First-principles data

In₂SeS in P6̄m2; PBE+D3(BJ); ΔE_f -0.5 eV/atom
sodium hydrosulfide in P2₁/m, strained +5.4% in shear between [001] and [010]; PET-MAD-S 1.6+D3(BJ) (machine-learned potential) (remark: without LO-TO splitting); highest phonon wavenumber at q = 0 (without LO–TO splitting) 2617 cm⁻¹
ReSTe in R3m, under 3 GPa pressure; PBE+D3(BJ); volume 19 Å3/atom; vs measured: ReSTe (F-43m) at ambient pressure: volume 21.19 Å³/atom (diffraction)
Ca₂BiTaO₆ in I4/m, under 2.5 GPa pressure; MACE-MPA-0 (machine-learned potential); volume 14 Å3/atom
CrMoO6 in P4/mmm; PBE; DOS within ~0.2 eV of E_F 0.482 states/eV per atom; spin polarisation of the electronic states near the Fermi level -29.53 %; maximum site-projected spin moment 0.138 Bohr magnetons
PtCu₄ in Immm; MACE-MPA-0 (machine-learned potential) (remark: without LO-TO splitting); highest phonon wavenumber at q = 0 (without LO–TO splitting) 218 cm⁻¹
Zn₂SSe in P3m1, +1% uniaxial deformation along [0001]; Stillinger-Weber (force field); E_strained − E_unstrained 0.618 meV per atom; uniaxial stress σ (positive in tension) 0.912 GPa
YScAlN₃ in P3m1, biaxial ε_∥ = -0.8%, (101̄0) plane; PBEsol (remark: doubtful: the gap is so narrow that the bands may be inverted); effective mass of electrons 0.26 m0
hexagonal close-packed iridium, biaxial ε_∥ = +2%, (0001) plane; LDA (remark: doubtful); average Fermi velocity 4.970 10⁵ m/s; E_strained − E_unstrained 23.27 meV per atom
CaPbZr2O6 in Pmm2; HSE06; calculated direct band gap 4.586 eV
L10 AuAg in P4/mmm, -3% uniaxial strain along [100]; EAM (force field); E_strained − E_unstrained 6.438 meV per atom; uniaxial stress σ (positive in tension) -4.362 GPa
GaAl2Sb3 in P3m1, -2.4% uniaxial strain along [0001]; LDA (remark: doubtful: the gap is so narrow that the bands may be crossed or inverted); calculated direct band gap 0.093 eV
LaBiGa2O6 in R3; BLYP; effective mass of electrons 0.75 m0
WMoS₄ in P6̄m2; PET-OMAD-S+D3(BJ) (machine-learned potential); volume 16 Å3/atom
MoCoSi in F4̄3m; PET-OMat-S (machine-learned potential); bulk modulus 177 GPa
Ge₂COS in Cc, biaxial ε_∥ = +1.5%, (001) plane; PBEsol; effective mass of electrons 0.37 m0
monoclinic potassium hexabromostannate, biaxial ε_∥ = -1%, (001) plane; SevenNet-l3i5 (machine-learned potential) (remark: doubtful: it relaxed to a cell whose proportions differ from the given one's by over 8%); volume 37 Å3/atom
hcp Co in P63/mmc; SevenNet-0 (machine-learned potential) (remark: without LO-TO splitting); highest phonon wavenumber at q = 0 (without LO–TO splitting) 266 cm⁻¹
CoWP in Pnma, +3.6% shear strain between [010] and [001]; PET-MAD-S 1.6 (machine-learned potential); E_strained − E_unstrained 4.617 meV per atom; shearing stress (τ) 3.449 GPa
Zn5HgTe6 in P3m1; LDA; volume 28 Å3/atom
FeNi2Ge in P4/mmm, +2% biaxial strain in the (001) plane; PBEsol (remark: not the ground state); volume 11 Å3/atom
Al₄PN₃ in P4̄3m; optB86b-vdW (remark: without LO-TO splitting); highest phonon wavenumber at q = 0 (without LO–TO splitting) 583 cm⁻¹
Mn₂FeCo₉ in P4/mmm; WC; net magnetization 1.6 Bohr magnetons per atom
bismuth ferrite in R3c; LAK (remark: not the ground state); maximum site-projected spin moment 4.163 Bohr magnetons; vs measured: ordered moment 3.75 μB (R3c, for Fe)